Calculated properties

Within DFT (PBEsol), Hg3Zn4Te7 in R3m (R3m order with 14% unlike pairs) is found to have a formation energy of -0.3 eV/atom.
AgMoRu5W in Amm2 was studied in r2SCAN meta-GGA, where its formation energy equals 0.1 eV/atom.
LuO4Ta in I41/amd was studied in DFT (PBEsol), where its formation energy equals -3.2 eV/atom.
Within HSE06 hybrid DFT, AgAl2Te4 in P-42m is found to have a formation energy of -0.4 eV/atom.
BiTe in P63/mmc was studied in DFT (PBEsol), where its formation energy equals -0.1 eV/atom. Measurements on BiTe (P-3m1) find a formation enthalpy of -34 kJ/mol (298 K, EMF of concentration cells).
AgGeZr in P4/nmm was studied in BLYP, where its formation energy equals -0.3 eV/atom.
Within HSE06 hybrid DFT, As2O11SrTa2 in Cm is found to have a formation energy of -2.3 eV/atom.
Within DFT-LDA, Zn4GaAlO7 in P63/mmc (remark: doubtful: it includes the strain energy of another functional's geometry) is found to have a formation energy of -2.3 eV/atom.
Within DFT-LDA, Au4SbSn3 in I4/mmm (remark: doubtful: it includes the strain energy of another functional's geometry) is found to have a formation energy of -0.1 eV/atom.
Within DFT (PBEsol), BaPt2Si2Sr in P-6m2 is found to have a formation energy of -0.8 eV/atom.
VRu7 in P-6m2 was studied in HSE06 hybrid DFT (remark: doubtful: it includes the strain energy of another functional's geometry), where its formation energy equals -0.1 eV/atom.
Within SevenNet-0 (machine-learned potential), CrNi2Al in P42/mmc is found to have a formation energy of -0.2 eV/atom.
Within r2SCAN meta-GGA, CrPt12Sn3 in P4/mmm (remark: doubtful: it includes the strain energy of another functional's geometry) is found to have a formation energy of -0.4 eV/atom.
Within DFT (PBEsol), Ag6NbS8Sb in P-4m2 is found to have a formation energy of -0.2 eV/atom.
Within DFT (PBEsol), AsIrZr in P-43m is found to have a formation energy of -0.5 eV/atom.
Within r2SCAN meta-GGA, Ta5Bi in Cmmm is found to have a formation energy of 0.1 eV/atom.
Rh3Si2Y in P6/mmm was studied in DFT-LDA, where its formation energy equals -1.1 eV/atom.
Within HSE06 hybrid DFT, Cu2Rb2STe in Amm2 is found to have a formation energy of -0.8 eV/atom.
AgAl2LiSe8Sn2 in Imm2 was studied in DFT (PBEsol), where its formation energy equals -0.6 eV/atom.
Within r²SCAN+rVV10, S3Se7Sn3W2 in P3m1 is found to have a formation energy of -0.4 eV/atom.
Within HSE06 hybrid DFT, Ag3PS4 in P-43m (remark: doubtful: it includes the strain energy of another functional's geometry) is found to have a formation energy of -0.2 eV/atom.
Within DFT-LDA, BaO8Pb2Ta2 in R3m (remark: doubtful: it includes the strain energy of another functional's geometry) is found to have a formation energy of -2.6 eV/atom.
NiO3Zr in R-3 was studied in r2SCAN meta-GGA, where its formation energy equals -2.6 eV/atom.
GeMg6O8 in Fm-3m was studied in BLYP (remark: doubtful: it includes the strain energy of another functional's geometry), where its formation energy equals -2.7 eV/atom.